formula & symmetry & case & theory & remark & result & measured \\
\hline
O3Rb2Sn2 & R-3m & - & MACE-MPA-0+D3(BJ) (machine-learned potential) & - & formation energy -1.61 eV atom⁻¹ & - \\
AlGa2P3(11-20) surface & P3m1 & film 5.8 angstroms in thickness & DFT (PBE) & - & conduction band minimum below the vacuum level 4.99 eV & - \\
CdSe & - & film, in (110) orientation,, ~13 Å thick & DFT-LDA & - & conduction band minimum below the vacuum level 5.00 eV & - \\
rocksalt PbTe(001) surface & - & film 12.9 angstroms in thickness & SCAN & - & theoretical direct band gap 1.150 eV & bulk PbTe (rocksalt, Fm-3m): smallest direct gap = 0.32 eV (300 K) \\
ScMgAlO4 & Imma & - & SevenNet-l3i5 (machine-learned potential) & - & formation energy -3.08 eV atom⁻¹ & - \\
SnSiO4 & Cmmm & neutral Sn vacancy, under +2% of biaxial strain in the (001) plane ({001} on the underlying tetragonal axes), 24-atom cell, from the pure elements & DFT-LDA & doubtful: it includes the strain energy of another functional's geometry & formation enthalpy 9.27 eV & - \\
InGa3As4 & Cm & (010) surface, 6.2 Å film & DFT (PBEsol) & - & ionization potential 5.24 eV & - \\
CdF4Sr(11-20) surface & R-3m & film 5.9 angstroms in thickness & DFT (PBEsol) & - & ionization potential 6.49 eV & - \\
NbP & I41md & (110) surface, 5.9 Å film & DFT (PBE) & doubtful: it includes the strain energy of another functional's geometry & γ_surf 2.14 J/m² & - \\
RhB & P63/mmc & P substituting for B, 1 in 16 & DFT (PBEsol) & - & unit cell dimension a 3.409 Å; c lattice constant 4.048 Å; ⟨dNN⟩ (dopant site, 8-fold coordination) 2.252 Å; relative change in volume per atom 2.247 % & - \\
S5SeW3 & - & ultrathin sheet & DFT-LDA & doubtful & conduction band minimum below the vacuum level 4.05 eV & - \\
AlAs2Ga2P & P3m1 & Te_As defect (next to 4 Ga), sublattice concentration 1/8 & AM05 & doubtful: it includes the strain energy of another functional's geometry & substitutional energy 1.01 eV & - \\
FeLiP & P4/nmm & Cd_Li defect, dopant: Cd, 25% & r2SCAN meta-GGA & - & average DOS within approximately ±0.4 eV of the Fermi level 0.360 states/eV per atom & - \\
CSi3 & R3m & - & DFT (PBEsol) & - & average DOS within approximately ±0.2 eV of the Fermi level 0.230 states/eV per atom; average band velocity magnitude at EF 8.261 10⁵ m/s & - \\
orthorhombic BaCl2(010) surface & - & film 7.0 angstroms in thickness & rSCAN & - & ionization potential 7.43 eV & - \\
CuFeO6Ti2 & R3 & Ta_Ti defect (site 2 of 2), sublattice concentration 1/8 & r2SCAN meta-GGA & - & substitutional energy 0.54 eV & - \\
BN & - & ultrathin sheet & PBEsol+D3(BJ) & - & ionization potential 5.89 eV & - \\
Ta2O5 & Cmmm & Sn substituting for Ta, 1 in 8 & DFT (PBEsol) & doubtful & cell spin magnetic moment 0.062 μB; maximum spin magnetic moment on a single atom 0.004 μB & - \\
Ga4SSe3 & - & Pb_Ga defect (site 4 of 4) in a sheet, sublattice concentration 1/16 & SCAN & doubtful: it includes the strain energy of another functional's geometry & substitutional energy 1.89 eV & - \\
L10 CuNi(110) surface & - & film 10.5 angstroms in thickness & DFT (PBEsol) & - & work function 4.98 eV & - \\
bcc In & - & - & DFT (PBE) & - & volume 27.7 Å³ per atom & In (I4/mmm): volume = 25.49 Å³/atom (diffraction) \\
2H-AlCuO2(11-20) surface & - & film 7.1 angstroms in thickness & DFT-LDA & - & theoretical direct band gap 1.573 eV & - \\
Al4AsP3 & P-43m & - & PET-OMAD-S+D3(BJ) (machine-learned potential) & - & formation energy -0.47 eV atom⁻¹ & - \\
SiTeZr & P4/nmm & Se_Te defect, sublattice concentration 1/16 & RPBE & doubtful: it includes the strain energy of another functional's geometry & substitutional energy -0.62 eV & - \\
Mo3TaTi2 & Cmmm & - & EAM (force field) & - & volume 16.6 Å³ per atom & - \\
Janus SSeSn & - & ultrathin sheet, 3 layers thick & PBE+D3 & doubtful & ionization potential 5.66 eV & - \\
MnZnS2 & P4/mmm & Cu substituting for Mn, 1 in 8 & SevenNet-l3i5 (machine-learned potential) & - & substitutional energy 0.91 eV & - \\
Cu2InO4Sc(010) surface & C2/m & film 8.1 angstroms in thickness & MS2 & - & conduction band minimum below the vacuum level 3.45 eV & - \\
Ge5Si9 & R3m & Sn_Ge defect (site 4 of 5), sublattice concentration 1/15 & DFT (PBEsol) & - & substitutional energy 0.51 eV & - \\
Al2AsP & P-4m2 & - & PBEsol+D3(BJ) & - & volume 21.1 Å³ per atom & - \\
2H-MoTe2 & - & - & vdW-DF-cx & - & conduction-band effective mass 0.52 m_e & - \\
SnSi3C4 & P3m1 & (11-20) surface, 6.4 Å film & DFT (PBEsol) & - & average nearest-neighbor distance ⟨dNN⟩ 1.852 Å; height difference between the highest and lowest nuclei in the film 5.315 Å; minimum interatomic distance 1.766 Å & - \\